We ran r²SCAN+rVV10 on triclinic TaO₄Cl in P1 and found that its volume is 14.6 Å³/atom.
We ran r²SCAN+rVV10 on monoclinic CaB₂O₄ in C2 and found that its volume is 10.8 Å³/atom. Experimentally, CaB2O4 (Pccn) has a volume of 10.35 Å³/atom (diffraction).
When Ba6HgSn2 in P-62m is calculated with DFT (PBE), the volume is 44.5 Å³/atom.
We ran DFT-LDA on CaGe3 in Cmcm and found that its volume is 20.5 Å³/atom.